Calculated properties

PBE gives TiCo3 [I4/mmm] a formation energy of -0.20 eV/atom.

PBEsol gives orthorhombic SnIn2Au2Sb [Pmm2] a formation energy of -0.15 eV/atom.

revPBE gives rhombohedral ordered Mg0.5Zn0.5Se [R3m] a formation energy of -0.97 eV/atom.

PBE predicts that Ga2AlP3 [Cmc21] (Cmc21 order with 44% unlike pairs) has a formation energy of -0.48 eV/atom.

r2SCAN predicts that Al3Nb3C4 [P3m1] has a formation energy of 0.00 eV/atom.

LDA gives trigonal Pb3S2Se [P-3m1] a formation energy of -0.67 eV/atom.

LDA gives hexagonal MgCuS2 [P-6m2] (remark: doubtful: it includes the strain energy of another functional's geometry) a formation energy of -0.63 eV/atom.

PET-OMat-S (machine-learned potential) gives rhombohedral Ta4W3 [R3m] a formation energy of 0.31 eV/atom.

PBEsol predicts that hexagonal Ga6Fe6Mg [P6/mmm] has a formation energy of -0.21 eV/atom.

PET-OMat-S (machine-learned potential) gives hexagonal Na6GeS [P-6m2] a formation energy of -0.35 eV/atom.

r2SCAN+rVV10 predicts that hexagonal Sn2Au3Ag3 [P-6m2] (remark: doubtful: it includes the strain energy of another functional's geometry) has a formation energy of -0.02 eV/atom.

LDA gives CaGa2 [Fd-3m] a formation energy of -0.52 eV/atom. As measured, CaGa2 (P63/mmc) has a formation enthalpy of -116 kJ/mol, or -0.402 eV per atom (give or take 0.05, at 298 K, by liquid-gallium solution calorimetry).

RPBE predicts that rhombohedral AuSbTeSe [R3m] (remark: doubtful: it includes the strain energy of another functional's geometry) has a formation energy of 0.04 eV/atom.

PET-OMAD-S (machine-learned potential) gives YInAlN3 [C2/m] a formation energy of -0.83 eV/atom.

optB88-vdW predicts that orthorhombic Zn2Ti3TaSi2 [Cmme] (remark: doubtful: it includes the strain energy of another functional's geometry) has a formation energy of -0.28 eV/atom.

PBE gives cubic LiMoTa2 [Fm-3m] a formation energy of 0.19 eV/atom.

PBE+D3 gives hexagonal ordered GaSe0.5S0.5 [P-6m2] (remark: doubtful: it includes the strain energy of another functional's geometry) a formation energy of -0.69 eV/atom.

SevenNet-0 (machine-learned potential) gives monoclinic ordered InGa0.5Al0.5Se3 [Cm] a formation energy of -0.55 eV/atom.

PBEsol predicts that trigonal NbSiC2 [P3m1] (P3m1 order with 38% unlike pairs) has a formation energy of 0.10 eV/atom.

MACE-MPA-0+D3(BJ) (machine-learned potential) predicts that hexagonal ordered Ge0.5Si0.5O2 [P63mc] has a formation energy of -2.31 eV/atom.

PBE+U predicts that orthorhombic NiCrSrO4 [Pmmn] has a formation energy of -2.17 eV/atom.

PBE+U predicts that monoclinic Pb3Ni2O8 [C2] has a formation energy of -1.11 eV/atom.

MACE-MPA-0 (machine-learned potential) predicts that tetragonal ordered Ta0.5Nb0.5ZrO4 [P-4m2] has a formation energy of -2.99 eV/atom.

PBE predicts that hexagonal Co6NdSi5Sb [P-6m2] has a formation energy of -0.37 eV/atom.